GaInMgTe₄ [I4̄], start: r²SCAN
functional: GW (G0W0@r²SCAN)
calculated band gap: 1.81 eV

ordered Na₃Hg₀.₅Cd₀.₅ [Fm3̄m]
functional: r2SCAN
volume: 29.0 Å³ per atom

Li₃H₂F [P3̄m1]
functional: a symmetry test for piezoelectricity
largest harvesting figure e31,f²/ε: 0.0 GPa
hydrostatic piezoelectric coefficient: 0.0 pC/N
largest piezoelectric shear coefficient: 0.0 pC/N
largest coupling of a shear thickness vibration: 0.0 %

MnNi₂GeO₆ [R3]
functional: r²SCAN+U
density: 5.92 g/cm³
energy above competing phases: 16 meV/atom

Li₃BO₃ [P6₃/m]
functional: r²SCAN, of the electrons alone, at long wavelengths
birefringence: 0.047
refractive index: 1.486

PtBa₂Te [R3̄m]
functional: r²SCAN+rVV10
magnetic moment: 0.00 μB per atom

Sc₂CS [R3̄m]
functional: r2SCAN
density: 3.65 g/cm³
energy above competing phases: -62 meV/atom
cohesive energy: 6.21 eV/atom

SnCa₃O [P6₃/mmc]
functional: HSE06
volume: 22.9 Å³ per atom
measured: SnCa3O (Pm-3m): volume 22.59 Å³/atom (diffraction)

Hf₃Ba₃GeS₁₀ [P1̄]
functional: r2SCAN
electronic permittivity: 7.33

LuPtSn [P-62m]
functional: r2SCAN
formation energy: -1.13 eV per atom

Rb2SiP2 [Ibam]
functional: r²SCAN+rVV10
lowest optical vibration at Γ: 61 cm⁻¹
highest vibration at Γ, with the longitudinal shift: 490 cm⁻¹

CuPH₂ [P4₂22]
functional: r²SCAN+rVV10
density: 3.13 g/cm³
energy above competing phases: 120 meV/atom
cohesive energy: 3.04 eV/atom

B2 AlRh [Pm3̄m]
functional: r2SCAN
phonon-limited resistivity at 300 K along the best direction in r2SCAN: 4.22 μΩ cm
ratio of the highest to the lowest resistivity by direction in r2SCAN: 1
phonon-limited resistivity at 77 K by Ziman's formula in r2SCAN: 0.48 μΩ cm
rise of the phonon-limited resistivity with temperature at 300 K in r2SCAN: 0.391 % per K
Drude lifetime of the electrons at 300 K in r2SCAN: 46.9 fs
plasma energy in r2SCAN: 4.97 eV

Ga₃LiSb₂Se₂ [P4̄m2]
functional: r2SCAN
density: 4.90 g/cm³
energy above competing phases: 53 meV/atom
cohesive energy: 3.12 eV/atom

HgPb₂O₂F₂ [C2/m]
functional: r²SCAN+rVV10
volume: 18.4 Å³ per atom

YPd2Be3 [P6/mmm]
functional: r2SCAN
volume: 14.2 Å³ per atom

K2Mo5ReS6 [Pm]
functional: the learned potential PET-MAD, at its own relaxed structure and not DFT's
volume in a learned potential, at its own relaxed structure: 21.64 Å³ per atom
formation energy in a learned potential, at its own relaxed structures: -0.900 eV per atom
energy above rivals in a learned potential, at its own relaxed structures: 17 meV per atom

VCoGe [F-43m], element: Ge
functional: r²SCAN, harmonic
lowest optical phonon at Γ (negative if imaginary) by r2SCAN: 257 cm⁻¹
highest phonon at Γ without the LO shift by r2SCAN: 300 cm⁻¹
lowest phonon among the waves that double the cell (negative if imaginary) by r2SCAN: 148 cm⁻¹
most imaginary phonon (negative, or 0 if there is none) by r2SCAN: 0 cm⁻¹
top of the phonon spectrum by r2SCAN: 378 cm⁻¹
mean phonon frequency by r2SCAN: 241 cm⁻¹

HgVO3 [P-1]
functional: r2SCAN
least direct gap in r2SCAN, from whose bands the model starts: 2.31 eV

NaCu3S2 [Fd-3m]
functional: HSE06
calculated least direct gap: 2.40 eV

HgTe₂O₅ [P1̄]
functional: r²SCAN+rVV10
density: 6.97 g/cm³
cohesive energy: 3.41 eV/atom

InRhK₂H₆ [R3m]
functional: HSE06
magnetic moment: 0.00 μB per atom

AlGeTe₃ [P3̄1m]
functional: HSE06
calculated least direct gap: 1.81 eV

PbS₂C₂N₂ [Pm]
functional: r2SCAN
volume: 21.7 Å³ per atom
measured: PbS2C2N2 (C2/c): volume 18.62 Å³/atom (diffraction)

Li₂SiO₃ [Cmc2₁]
functional: HSE06
calculated band gap: 7.17 eV

AlLuTeO₆ [P312]
functional: the Bethe-Salpeter equation (on r²SCAN's bands)
binding energy of the lowest singlet exciton by the Bethe-Salpeter equation: 0.952 eV
height of the first bright exciton above the lowest singlet: 168 meV
total oscillator strength of the first bright exciton: 0.73 per nm³
height of the lowest singlet exciton above the lowest triplet: 292.2 meV

TiPb₃O₆ [R3]
functional: r2SCAN
density: 7.50 g/cm³
energy above competing phases: 76 meV/atom
cohesive energy: 4.77 eV/atom

ZnRuH₂ [R3̄m]
functional: r2SCAN
density: 8.39 g/cm³
cohesive energy: 3.00 eV/atom
states at Fermi level: 0.384 per eV per atom

ThPo [P6̄m2]
functional: PBEsol
magnetic moment: 0.00 μB per atom

ScMg₃O₃N [P4/nmm]
functional: r2SCAN
electronic permittivity by r2SCAN: 4.55

ScZnAgSe₃ [R3m]
functional: r2SCAN
volume: 24.4 Å³ per atom

Cu₂BaP₂ [I4/mmm]
functional: r²SCAN+rVV10
ratio of the second-greatest to the greatest of the three principal plasma energies: 1